Simulation summary

- Ge4 Nb1 Ti1 (No. 22): DFT-r2SCAN lattice constant a 5.015 Å, lattice constant b 8.675 Å, lattice constant c 8.821 Å, density 7.464 g/cm³, mean distance to the nearest neighbour 2.627 Å, shortest distance from Ti to its first shell of neighbours 2.643 Å
- AuLi5Cl6 (R3), -1.2% uniaxial strain along [0001]: DFT-PBE lattice constant a 6.871 Å, lattice constant c 19.22 Å, density 2.818 g/cm³, mean distance to the nearest neighbour 2.397 Å, shortest distance from Cl to its first shell of neighbours 2.372 Å, longest distance from Cl to its first shell of neighbours 2.606 Å
- Rb5CuSe3 (P-62m), +2% biaxial strain in the (11-20) plane: DFT-PBE lattice constant a 9.206 Å, lattice constant c 5.293 Å, density 3.169 g/cm³, mean distance to the nearest neighbour 3.008 Å, shortest distance from Rb to its first shell of neighbours 3.355 Å, longest distance from Rb to its first shell of neighbours 3.599 Å
- Br1 Cs1 Ge1 I2 (No. 8): DFT-PBEsol lattice constant a 8.458 Å, lattice constant b 8.275 Å, lattice constant c 5.608 Å, density 4.565 g/cm³, mean distance to the nearest neighbour 2.934 Å, β of the conventional cell 91.54 °
- HfMn3Fe3Ge6 (P2), -1% uniaxial strain along [100]: DFT-PBEsol lattice constant a 4.917 Å, lattice constant b 7.994 Å, lattice constant c 4.983 Å, density 9.195 g/cm³, mean distance to the nearest neighbour 2.487 Å, shortest distance from Ge to its first shell of neighbours 2.445 Å
- Cu1 La1 O4 Y1 (No. 39), -2.4% equibiaxial strain in (010): DFT-PBE lattice constant a 5.475 Å, lattice constant b 5.374 Å, lattice constant c 12.35 Å, density 6.497 g/cm³, mean distance to the nearest neighbour 2.080 Å, shortest distance from La to its first shell of neighbours 2.214 Å
- Co1 Nb1 Ru5 Ta1 (No. 71), uniaxial [100] strain of +1.5%: DFT-PBE lattice constant a 5.542 Å, lattice constant b 5.466 Å, lattice constant c 7.643 Å, density 12.02 g/cm³, mean distance to the nearest neighbour 2.727 Å, shortest distance from Ta to its first shell of neighbours 2.727 Å
- Re1 S1 Te1 (No. 160): PBE+D3(BJ) lattice constant a 3.238 Å, lattice constant c 19.66 Å, density 9.655 g/cm³, mean distance to the nearest neighbour 2.500 Å
- Co3 Ge7 V9 (No. 174): DFT-PBE lattice constant a 9.227 Å, lattice constant c 3.540 Å
- Ca1 K1 O6 Ta1 Zr1 (No. 216): DFT-r2SCAN lattice constant a 8.119 Å, density 5.552 g/cm³, mean distance to the nearest neighbour 2.169 Å, shortest distance from Ca to its first shell of neighbours 2.871 Å, longest distance from Ca to its first shell of neighbours 2.871 Å
- Co9 La1 Si4 (No. 140): DFT-PBE lattice constant a 7.758 Å, lattice constant c 11.51 Å; vs lab value: a = 7.833, c = 11.566 Å (tetragonal LaFe9Si4-type, single crystal, 300 K, single-crystal X-ray diffraction)
- ordered ZnS₀.₂Se₀.₈ (No. 160): DFT-PBEsol lattice constant a 3.942 Å, lattice constant c 48.29 Å, density 5.174 g/cm³, mean distance to the nearest neighbour 2.399 Å, shortest distance from S to its first shell of neighbours 2.319 Å, longest distance from S to its first shell of neighbours 2.376 Å
- CdZnTe2 (P-4m2), -2.4% biaxial strain in the (110) plane: DFT-PBEsol lattice constant a 4.439 Å, lattice constant c 6.163 Å, density 5.929 g/cm³, mean distance to the nearest neighbour 2.668 Å, shortest distance from Cd to its first shell of neighbours 2.775 Å, longest distance from Cd to its first shell of neighbours 2.775 Å
- B1 Bi1 O3 (No. 62), at 3 GPa: DFT-PBEsol lattice constant a 5.629 Å, lattice constant b 5.046 Å, lattice constant c 7.989 Å, density 7.838 g/cm³, mean distance to the nearest neighbour 1.569 Å, mean distance from the Bi site to its 9 nearest neighbours 2.518 Å
- Ge4 S1 Se2 Te1 (No. 6): rev-vdW-DF2 lattice constant a 4.476 Å, lattice constant b 3.915 Å, lattice constant c 11.08 Å, density 5.201 g/cm³, mean distance to the nearest neighbour 2.557 Å, β of the conventional cell 90.44 °
- O4 Sc1 Ta1 (No. 115): DFT (LDA) lattice constant a 3.447 Å, lattice constant c 5.073 Å, density 7.985 g/cm³